- Al2CoTi [R-3m, no. 166]: GGA-PBE lattice parameter a 2.798 angstrom, lattice parameter c 25.76 angstrom, ρ 4.584 g/cm³, mean nearest-neighbor separation 2.570 angstrom
- PtTe [R-3m, no. 166]: PBE+D3(BJ) lattice parameter a 3.969 angstrom, lattice parameter c 19.63 angstrom, ρ 12.01 g/cm³, mean nearest-neighbor separation 2.605 angstrom, shortest bond length from Te to its first coordination sphere 2.605 angstrom, longest Te–neighbour distance in the first coordination sphere 2.605 angstrom [measured: a = 3.953, c = 19.794 Å (single crystal, 200 K, single-crystal X-ray diffraction)]
- Fe4SmRbAs4 [P4/mmm, no. 123]: GGA-PBE lattice parameter a 3.980 angstrom, lattice parameter c 11.98 angstrom
- ordered Hg0.5Zn0.5S0.5Te0.5 [R3m, no. 160]: GGA-PBEsol lattice parameter a 4.173 angstrom, lattice parameter c 21.10 angstrom, ρ 6.662 g/cm³, mean nearest-neighbor separation 2.521 angstrom
- AlBe [P-6m2, no. 187]: LDA lattice parameter a 2.692 angstrom, lattice parameter c 3.940 angstrom, ρ 2.417 g/cm³, mean nearest-neighbor separation 2.509 angstrom, shortest bond length from Be to its first coordination sphere 2.509 angstrom, longest Be–neighbour distance in the first coordination sphere 2.692 angstrom
- L11 CuNi [R-3m, no. 166], biaxially strained by -2% in the (0001) plane: GGA-PBEsol lattice parameter a 2.424 angstrom, lattice parameter c 12.36 angstrom, ρ 9.684 g/cm³, mean nearest-neighbor separation 2.424 angstrom, shortest bond length from Cu to its first coordination sphere 2.424 angstrom, longest Cu–neighbour distance in the first coordination sphere 2.490 angstrom
- δ-MoN [P63mc]: GGA-PBE lattice parameter a 5.753 angstrom, lattice parameter c 5.661 angstrom, ρ 9.002 g/cm³, mean nearest-neighbor separation 2.148 angstrom, shortest bond length from Mo to its first coordination sphere 2.133 angstrom, longest Mo–neighbour distance in the first coordination sphere 2.229 angstrom [measured: a = 5.725, c = 5.608 Å (hexagonal, superstructure cell with doubled axes); MoN (phase not stated): density 9180 kg/m³, or 9.18 g/cm³]
- SnO [Cmc21]: PBE+D3(BJ) lattice parameter a 4.585 angstrom, b lattice parameter 5.148 angstrom, lattice parameter c 11.88 angstrom, ρ 6.384 g/cm³, mean nearest-neighbor separation 2.168 angstrom, minimum distance from Sn to any other atom 2.167 angstrom [measured: a = 5, b = 5.72, c = 11.12 Å (diffraction, on the paper's own axes); SnO (P4/nmm): density 6.45 g/cm³ (given as specific gravity)]
- BaS2 [C2/c, no. 15], biaxially strained by +2% in the (001) plane: GGA-PBEsol lattice parameter a 9.284 angstrom, b lattice parameter 4.791 angstrom, lattice parameter c 8.858 angstrom, ρ 3.874 g/cm³, mean nearest-neighbor separation 2.449 angstrom, shortest bond length from Ba to its first coordination sphere 3.119 angstrom [measured: BaS2 (C2/c): a = 9.299, b = 4.736, c = 8.993 Å (diffraction, on the paper's own axes); unstrained BaS2 (YbS2 type, C2/c): density 3.84 g/cm³ (single crystal, X-ray density, X-ray diffraction)]
- Sn6Co3Nd [Pmmn, no. 59]: GGA-PBE lattice parameter a 4.244 angstrom, b lattice parameter 7.806 angstrom, lattice parameter c 12.34 angstrom
- AlIn2P2As [P3m1, no. 156], biaxially strained by +3% in the (0001) plane: GGA-PBE lattice parameter a 4.286 angstrom, lattice parameter c 10.02 angstrom, ρ 4.097 g/cm³, mean nearest-neighbor separation 2.516 angstrom, shortest bond length from P to its first coordination sphere 2.375 angstrom, longest P–neighbour distance in the first coordination sphere 2.611 angstrom
- SnHfPb2O6 [I4mm, no. 107]: r²SCAN lattice parameter a 5.807 angstrom, lattice parameter c 8.265 angstrom, ρ 9.625 g/cm³, mean nearest-neighbor separation 2.144 angstrom